Simulation summary

Compound	Symmetry	System	Functional	Remark	Result	lab value
Al₃As₂P	P3m1	P = 1 GPa	PBEsol	-	volume 22 Å³/atom	-
CoMnS	F-43m	P = 6 GPa	WC	-	magnetic moment 1.3 μB/atom	-
O₄TaY	I-4m2	-	PBEsol	without LO-TO splitting	highest zone-center phonon 708 cm-1	O4TaY (C2/c): highest zone-centre phonon = 825 cm⁻¹ (powder, Raman at room temperature)
ordered Ga₀.₅Al₀.₅As	P3m1	P3m1 ordered phase, 33% dissimilar pairs	PBEsol	-	lattice constant a 4.010 Å; lattice constant c 19.81 Å; density 4.452 g/cm³; mean distance to the nearest neighbour 2.460 Å	-
SiGe	P-6m2	-	AM05	-	volume 21 Å³/atom	-
ilmenite-type AsLiO₃	-	biaxial ε_∥ = +0.8%, (0001) plane	PBEsol	-	static dielectric constant 11	-
Al₂LaO₆Y	Imm2	uniaxially strained by -4.5% along [001]	SevenNet-0 (machine-learned potential)	-	energy relative to the unstrained cell 19.96 meV/atom; uniaxial stress, positive in tension -13.04 GPa	-
In2O3	Fdd2	-	r2SCAN	-	computed smallest direct gap 1.183 eV	In2O3 (cubic, Ia-3): band gap = 2.8 eV